Calculated properties

Calculations on ZnTe (zinc telluride) [P6422] with AFQMC on cohesion (against r2SCAN+rVV10) yield an AFQMC correction to the cohesive energy of -0.15 eV/atom.
With r²SCAN, we obtain for SnCu4Sc [F-43m] a cell volume per atom of 14.5 Å³/atom.
With r²SCAN, we obtain for Sm3Lu [P63/mmc] a cell volume per atom of 33.3 Å³/atom.
Calculations on Mn5Ge3 [P63/mcm] with PBEsol+DMFT at 600 K with a fixed double counting yield a smaller of the magnetic-ion shares of the valence and conduction band edge states in DMFT, taken as 0 when no gap exists or a wide band sets it of 0.00 % and a DMFT average long-lived local moment per Mn atom of 2.73 Bohr magnetons.
Calculations on Na2Te (sodium telluride) [Fm-3m] (ion: Na, by: vacancy, directions: 1) with a learned potential (on structures that it relaxed and DFT didn't) yield a MLIP migration energy for vacancy-mediated Na diffusion along the most favorable pathway of 0.27 eV.
Calculations on Heusler AlMnAu2 with PBEsol+DMFT at 600 K with a fixed double counting, paramagnetic yield a gap in the paramagnetic DMFT spectral function of 0.0 eV, a largest instantaneous local magnetic moment along one axis from DMFT of 3.80 Bohr magnetons and a largest PM-state long-lived site magnetic moment along one axis calculated with DMFT of 3.69 Bohr magnetons.
Calculations on Y3HfN4 [Cmmm] with r²SCAN yield a shear modulus of 147 GPa and a modulus of elasticity of 353 GPa.
With r²SCAN, we obtain for Al5C3N [P63/mmc] a cell volume per atom of 11.1 Å³/atom. When Al5C3N (P63mc) is measured, the volume is 11.22 Å³/atom (diffraction).
Calculations on Ba2Ru3O10 [C2/m] with r²SCAN yield a maximum magnetic moment on an individual atom of 1.12 Bohr magnetons, a saturation magnetization of 0.00 T and an absolute spin polarisation at the Fermi level of 0.00 %.
Calculations on YLiAsH [P4/nmm] with r2SCAN+rVV10 yield a theoretical bandgap of 0.87 eV.
With r²SCAN, we obtain for GaY2P [Cmcm] a shear modulus of 50 GPa and a modulus of elasticity of 124 GPa.
Calculations on TaK3Te4 [I-43m] with r2SCAN+rVV10 yield a magnetization M of 0.00 μB per atom.
Calculations on Mn3Ca2O8 [C2/m] with r2SCAN+U yield a density ρ of 4.13 g cm⁻³ and a ΔE vs. competing phases of -53 meV/atom.
Calculations on LuMnSn2 [C2/m] with r²SCAN yield a density ρ of 8.04 g cm⁻³, a ΔE vs. competing phases of 188 meV/atom, an energy of cohesion of 3.74 eV/atom and an electronic density of states at the Fermi level N(EF) of 0.35 per eV per atom.
With r2SCAN+rVV10, we obtain for Ba4Si3Br2 [P21/c] a theoretical bandgap of 0.44 eV.
Calculations on the (11-1) surface plane of CdHgO2 [C2/m] with r2SCAN+rVV10 yield an E_vac − E_VBM of 5.48 eV.
Calculations on CaBa3N2F2 [Cm] with the RPA on the bulk modulus (on r2SCAN's orbitals) yield a B_RPA of 58.3 GPa.
Calculations on the (001) surface of CaAg2SnS4 [P-42m] with r²SCAN (remark: may be polar) yield a surface energy of 0.88 J/m2.
With r²SCAN, we obtain for the (112) surface plane of Sr3SiO5 (tristrontium silicate) [I4/mcm] a surface energy of 1.05 J/m2.
Calculations on AlNaSe2 [I4/mcm] with r²SCAN yield a cell volume per atom of 23.1 Å³/atom. Experiment gives AlNaSe2 (C2/c) a volume of 24.88 Å³/atom (diffraction).
With r²SCAN, we obtain for CsSbO2 [C2/c] a shear modulus of 13 GPa and a modulus of elasticity of 32 GPa.
Calculations on the (110) surface plane of cubic aluminum phosphide with r²SCAN yield a surface energy of 1.04 J/m2.
With r²SCAN, we obtain for RhCo2S4 [Imma] a heat of formation of -0.57 eV/atom.
With HSE06, we obtain for orthorhombic barium metasilicate a theoretical Eg^dir of 6.50 eV.